* WO2 [P42/mnm], on the lattice of HfO2: PBEsol mean distance to the nearest neighbour 2.019 Å, mean distance from the W site to its 6 nearest neighbours 2.082 Å
* gamma-CuBr [F-43m], +1% biaxial strain in the (111) plane: r2SCAN (remark: without LO-TO splitting) top optical phonon 131 cm⁻¹ [expt.: unstrained CuBr (F-43m): highest zone-centre phonon 135 cm⁻¹ (77 K, inelastic neutron scattering)]
* O4TiZr [P2/c]: PET-OMat-S (machine-learned potential) volume 13.2 Å³ per atom
* IrAl2 [P4/mmm], +2% biaxial strain in the (001) plane: MACE-MPA-0 (machine-learned potential) energy relative to the unstrained cell 14.06 meV/atom, mean in-plane stress, positive in tension 6.362 GPa
* BaHfO6SnSr [P4/nmm]: SevenNet-0 (machine-learned potential) shear modulus (Hill average) 89.69 GPa, Young's modulus (Hill average) 224.5 GPa, elastic constant C11 264.8 GPa, elastic constant C12 99.25 GPa, elastic constant C13 84.32 GPa, elastic constant C33 290.9 GPa
* AlO6Ti3 [R3]: PBEsol density of states within about 0.2 eV of the Fermi level 0.588 states/eV per atom
* Ge2Se3Sn2Te [Pm], +3.38% shear strain between [010] and [001]: rev-vdW-DF2 energy relative to the unstrained cell 1.382 meV/atom, shear stress 0.493 GPa
* MnFeCo2 [P4mm], +0.5% uniaxial strain along [100]: PET-OMat-S (machine-learned potential) energy relative to the unstrained cell -1.551 meV/atom, uniaxial stress, positive in tension -2.198 GPa
* AsGa3In2P4 [Imm2], +1.6% biaxial strain in the (010) plane, other dimensions held: PBE mean distance to the nearest neighbour 2.487 Å, shortest distance from In to its first shell of neighbours 2.569 Å, longest distance from In to its first shell of neighbours 2.586 Å
* wurtzite AsGa, +2.4% biaxial strain in the (0001) plane: GFN1-xTB (tight binding) volume 25.0 Å³ per atom [expt.: unstrained AsGa (F-43m): volume 22.59 Å³/atom (diffraction)]
* Mo3S8W [Pmm2], +1.5% biaxial strain in the (010) plane: rev-vdW-DF2 hole mass (harmonic mean over directions) 0.693 m_e, energy relative to the unstrained cell 6.418 meV/atom, mean in-plane stress, positive in tension 3.958 GPa
* argutite (GeO2), -1% uniaxial strain along [100]: MACE-MPA-0 (machine-learned potential) volume 9.7 Å³ per atom [expt.: unstrained GeO2 (P42/mnm): volume 9.26 Å³/atom (diffraction)]
* CuSe6Sr2W [Fm-3m]: PET-OMAD-S (machine-learned potential) shear modulus (Hill average) 2.79 GPa, Young's modulus (Hill average) 8.27 GPa, elastic constant C11 69.72 GPa, elastic constant C12 62.55 GPa, elastic constant C44 2.36 GPa
* Ge4Se2SnTe3 [I4mm]: PET-OMat-S (machine-learned potential) energy of formation -0.14 eV per atom
* Ge3N4 [I-43d]: HSE06@PBE theoretical band gap 2.84 eV
* Hf2La2O7 pyrochlore: HSE06 theoretical smallest direct gap 6.040 eV
* PdCuAuSn [Pmm2], -1.2% biaxial strain in the (100) plane: r2SCAN longest distance from Pd to its first shell of neighbours 2.968 Å, strain normal to the (100) plane 1.429 %
* GeI3Tl [R3m]: PBEsol mean electron mass 0.16 electron masses
* In8S3Se5 [P3m1], +1.5% shear strain between [1-100] and [11-20]: PBE+D3(BJ) energy relative to the unstrained cell 0.436 meV/atom, shear stress 0.339 GPa
* Ag2MnSn [Fm-3m]: WC net moment 1.04 μB per atom
* Ba2C4Mn5 [Fmm2]: PBE lattice constant a 5.136 Å, lattice constant b 10.52 Å, lattice constant c 10.59 Å
* Al3Co [P4/mmm]: PBE volume 14.2 Å³ per atom
* AsBGaP [R3m]: PBEsol volume 16.8 Å³ per atom
* AlAs3InSb [Imm2]: PBEsol theoretical band gap 0.00 eV
* CrO4V [P-42_1m]: PBEsol+U largest spin moment on one atom 2.786 μB [expt.: CrO4V (CrO4V type, Cmcm): ordered moment 2.1 μB (for Cr, neutron diffraction)]
* Ca3F8Pb [Pm-3m]: BLYP volume 15.3 Å³ per atom
* Al2AuBi2 [C2/c]: PBEsol lattice constant a 11.71 Å, lattice constant b 6.244 Å, lattice constant c 6.428 Å, density 9.488 g/cm³, mean distance to the nearest neighbour 2.694 Å, β of the conventional cell 95.05 °
* InSb6Sc2Y3 [P3m1]: LDA density of states within about 0.4 eV of the Fermi level 0.362 states/eV per atom
* MgSnN2 [I-42d]: MACE-MPA-0 (machine-learned potential) energy of formation -0.39 eV per atom
* Cu5W [R-3c]: r2SCAN volume 12.4 Å³ per atom
* Ba3I8Sn [P3m1]: optB88-vdW theoretical smallest direct gap 1.870 eV
* GaLi4Se8Tl3 [R3m]: r2SCAN+D4 (remark: doubtful: it includes the strain energy of another functional's geometry) energy of formation -0.74 eV per atom